Calculated properties

Task: estimate the r2SCAN meta-GGA result for Y₁₂Co₆Te (Im3̄, no. 204).
Answer: E_form -0.21 eV/atom

Q: What does r²SCAN+rVV10 give for Sc₃GeSe₂ (C2/m, no. 12)?
A: The E_form is -1.63 eV/atom.

Q: What does r2SCAN meta-GGA give for Na2O2 (P-62m)?
A: The E_form is -1.20 eV/atom.
Measurements on it find a formation enthalpy of -515 kJ/mol, or -1.334 eV/atom (298 K).

Q: What does r2SCAN meta-GGA give for C3P4 (P-43m) (no spin)?
A: The E_form is 0.49 eV/atom.

Task: estimate the r²SCAN+rVV10 result for Ba₂Cu₂S₃ (C2/m, no. 12).
Answer: E_form -1.44 eV/atom

Task: estimate the r2SCAN meta-GGA result for Sc₁₆O₁₅ (R3̄m, no. 166).
Answer: E_form -3.02 eV/atom

Q: What does DFT-LDA give for AlSb?
A: The E_form is -0.15 eV/atom.
As measured, it has a formation enthalpy of -50.2 kJ/mol, or -0.26 eV/atom.

Task: estimate the r2SCAN meta-GGA result for KCu₉Si₄ (I4/mcm, no. 140).
Answer: E_form -0.10 eV/atom

Task: estimate the r2SCAN meta-GGA result for Mg₃HfCu₈ (P3m1, no. 156).
Answer: E_form -0.14 eV/atom

Q: What does r2SCAN meta-GGA give for LaYCu₃ (Cmcm, no. 63)?
A: The E_form is -0.19 eV/atom.

Task: estimate the r²SCAN+rVV10 result for RbNa₂Ag₃P₂ (R3̄m, no. 166).
Answer: E_form -0.35 eV/atom

Q: What does r2SCAN meta-GGA give for t-ZrO₂?
A: The E_form is -3.71 eV/atom.
When ZrO2 (phase not stated) is measured, the formation enthalpy is -1097 kJ/mol, or -3.79 eV/atom (298 K).

Q: What does HSE06+D3 give for InSb?
A: The E_form is -0.12 eV/atom.
Measurements on InSb (F-43m) find a formation enthalpy of -30.5 kJ/mol.

Q: What does HSEsol give for KTiTaO₅ (Pnma, no. 62)?
A: The E_form is -2.98 eV/atom.

Q: What does r2SCAN meta-GGA give for YNi2 (Fd-3m)?
A: The E_form is -0.36 eV/atom.

Task: estimate the r2SCAN meta-GGA result for Sc₄TiN₄ (R3̄m, no. 166).
Answer: E_form -1.87 eV/atom

Task: estimate the r²SCAN+U result for Ba₅Co₅O₁₄ (C2, no. 5).
Answer: E_form -1.99 eV/atom

Task: estimate the r²SCAN+rVV10 result for Hg₃OCl₄ (P2₁3, no. 198).
Answer: E_form -0.76 eV/atom

Task: estimate the r²SCAN+rVV10 result for ordered MgTe₀.₂₅Se₀.₇₅ (Pmn2₁, no. 31).
Answer: E_form -1.34 eV/atom

Task: estimate the r²SCANh result for Ba8Pt7HfTe8O48 (P312).
Answer: E_form -1.68 eV/atom

Task: estimate the r²SCAN+rVV10 result for SrCoOS (P6₃mc, no. 186).
Answer: E_form -1.84 eV/atom

Q: What does r²SCAN+U give for ordered Ba₀.₁₂₅Sr₁.₈₇₅CuO₃ (C2, no. 5)?
A: The E_form is -2.36 eV/atom.

Q: What does r2SCAN meta-GGA give for PtCuZn₂ (Pmmn, no. 59)?
A: The E_form is -0.40 eV/atom.

Task: estimate the r²SCAN+rVV10 result for Ba2ZnO3 (C2/c).
Answer: E_form -2.52 eV/atom

Q: What does HSEsol give for K₁₆YBi₇Cl₄₀ (Cm, no. 8)?
A: The E_form is -1.72 eV/atom.

Task: estimate the r2SCAN meta-GGA result for Ag₁₃Ga₅ (Pm, no. 6).
Answer: E_form -0.01 eV/atom

Task: estimate the r2SCAN meta-GGA result for scheelite-type BaWO₄.
Answer: E_form -2.88 eV/atom
When BaWO4 (I41/a) is measured, the formation enthalpy is -407.7 kcal/mol (298 K).

Q: What does r2SCAN meta-GGA give for Ni₂₀Sn₃B₆ (Fm3̄m, no. 225)?
A: The E_form is -0.25 eV/atom.

Q: What does r2SCAN meta-GGA give for YSc2Si4 (Cmcm)?
A: The E_form is -0.70 eV/atom.

Q: What does HSE06 hybrid DFT give for LaAg(CO₃)₂ (C2/c, no. 15)?
A: The E_form is -1.90 eV/atom.

Task: estimate the r2SCAN meta-GGA result for ordered CuIn₀.₇₅Al₀.₂₅Se₂ (P1, no. 1).
Answer: E_form -0.60 eV/atom

Task: estimate the r2SCAN meta-GGA result for SrSi4O9 (P-6c2).
Answer: E_form -3.07 eV/atom